DFT results

## NiAs-type NiBi (10-10) (P6_3/mmc), 7.2-Å-thick slab
PBE results
density of states within about 0.2 eV of the Fermi energy: 0.979 states/eV per atom

## pyrite-type CdSe2 (001) (Pa-3), 13.5-Å-thick slab
r2SCAN results
electron affinity: 4.2 eV

## NiFe, (001)-oriented slab, approximately 9 Å in thickness, {10-10}-oriented in the parent hexagonal frame, manganese in place of the outermost iron
PBEsol results
magnetic moment per atom: 1.8 μB per atom

## TaNbN (11-20) (P3m1), 6.2-Å-thick slab
r2SCAN+SOC results
work function φ: 3.6 eV

## PbCl2-type ThS2 (001), 4.3-Å-thick slab
PBEsol results
electron affinity: 3.8 eV

## Pt6Li6Zn2SnGe (Fmm2)
LDA results
average distance from Ge to its 12 nearest neighbors: 2.660 Å

## WP (100) (I4_1md), 4.8-Å-thick slab
PBEsol results
density of states within about 0.2 eV of the Fermi energy: 0.545 states/eV per atom

## SnSiGe2 (P3m1), Sb(Sn) defect, 1/9 substitution
PBE results
remark: doubtful: it includes the strain energy of another functional's geometry
substitution energy E_sub: 0.3 eV

## InGa3AlP5 (R3m)
PET-OMat-S (machine-learned potential) results
heat of formation: -0.4 eV per atom

## TiZrPTe2, neutral V(Te) defect (next to 1 Ti and 2 Zr) in a sheet, simulation box of 20 atoms
PBE results
distance between the outermost atomic planes: 6.615 Å
average nearest-neighbor outward relaxation at the defect site: 0.078 Å
largest host-atom relaxation distance: 0.147 Å

## NaCuO2 (010) (C2/m), 5.5-Å-thick slab
WC results
remark: doubtful: it includes the strain energy of another functional's geometry
surface energy: 2.3 J m⁻²

## PdAu, (11-20)-oriented slab, approx. thickness 8 Å, Cu instead of the outermost Au
PBE results
density of states within about 0.2 eV of the Fermi energy: 0.878 states/eV per atom

## In6P3SbAs2 (P31m)
GFN1-xTB (tight binding) results
volume per atom: 28 Å3/atom

## ScZnInO4 (R3m)
PBE results
calculated band gap: 1.7 eV

## Cs3RbLi2In2Cl12 (R3m)
PBEsol+D3(BJ) results
remark: doubtful: it includes the strain energy of another functional's geometry
E_mix (ref. Cs2LiInCl6 and Rb2LiInCl6, both R-3m): 0.685 meV/atom

## Nb2AlC MAX phase (P63/mmc), neutral Al-on-C antisite, under -0.75% of biaxial strain in the (0001) plane (on the ordered crystal's own axes), 32-atom cell
PBE results
density of states within about 0.4 eV of the Fermi energy: 0.378 states/eV per atom

## CoCu2, (001) film, about 11 Å thick
PBEsol results
work function φ: 4.8 eV

## Ni2GeSi (010) (Pmc2_1), 5.6-Å-thick slab
PBEsol results
work function φ: 4.5 eV

## GaP
r2SCAN results
remark: doubtful: it includes the strain energy of another functional's geometry
heat of formation: -0.5 eV per atom
expt.: formation enthalpy = -103 kJ/mol (from red phosphorus, at 298 K, by solution calorimetry in liquid tin)

## WVO4 (Cmmm), (010) surface, 3.4 Å film
PBE results
surface energy: 0.8 J m⁻²

## PtSSe (P2_1/m), isolated sheet, 1 ML
PBE+D3(BJ) results
heat of formation: -0.3 eV per atom

## Cd2ZnSeTe2 (P3m1), neutral Zn vacancy, 24-atom cell, from the pure elements
PET-OMAD-S (machine-learned potential) results
energy of formation: 2.2 eV

## AgMgZn (Cmcm)
PBEsol results
volume per atom: 17 Å3/atom

## Ti2AgCu (P4mm)
EAM (force field) results
remark: doubtful: it relaxed to a cell whose proportions differ from the given one's by over 8%
volume per atom: 16 Å3/atom